{"formula": "MnO₂ (manganese dioxide)", "sg": "Pnnm, no. 58", "xc": "r²SCAN", "volume per atom [Å3/atom]": 9, "measured": "MnO2 (P42/mnm): volume = 9.26 Å³/atom (diffraction)"}
{"formula": "Pd6NiBi", "sg": "P4/mmm", "case": "+2% uniaxial strain along [001]", "xc": "PBEsol", "volume per atom [Å3/atom]": 15}